Task: estimate the PET-MAD-S 1.6 (machine-learned potential) result for orthorhombic InLaPo2 (Amm2, #38).
Answer: atomic volume 33.4 A^3/atom

Q: What does r²SCAN give for triclinic ordered Hf1.5Ti2.5CN2 (P1, #1)?
A: The atomic volume is 12.0 A^3/atom.

Q: What does LDA give for monoclinic InAgMgSe3 (Cm, #8)?
A: The atomic volume is 26.5 A^3/atom.

Task: estimate the PET-OMAD-S (machine-learned potential) result for trigonal In6PtSr2 (P-3m1, #164).
Answer: atomic volume 25.2 A^3/atom

Task: estimate the r²SCAN result for hexagonal ZnCuBa2 (P63/mmc, #194).
Answer: atomic volume 38.0 A^3/atom

Q: What does r²SCAN give for monoclinic Al4HgSb4Te (Cm, #8)?
A: The atomic volume is 30.6 A^3/atom.

Q: What does HSE06 give for rhombohedral BiCaO3 (R-3, #148)?
A: The atomic volume is 15.0 A^3/atom.

Q: What does vdW-DF-cx give for orthorhombic AgPdSc (Cmcm, #63)?
A: The atomic volume is 17.2 A^3/atom.

Task: estimate the HSE06+D3(BJ) result for monoclinic ordered Al0.5Ga0.5Se (Cm, #8).
Answer: atomic volume 23.8 A^3/atom

Task: estimate the r²SCAN result for tetragonal Al2Ni4TiSc (P4/mmm, #123).
Answer: atomic volume 13.0 A^3/atom

Q: What does r²SCAN give for hexagonal PtFe3 (P63/mmc, #194)?
A: The atomic volume is 13.1 A^3/atom.
As measured, PtFe3 (Pm-3m) has a volume of 14.49 Å³/atom (diffraction).

Q: What does PBEsol+D3(BJ) give for monoclinic TlHg2CsTe2Se2 (C2, #5)?
A: The atomic volume is 33.3 A^3/atom.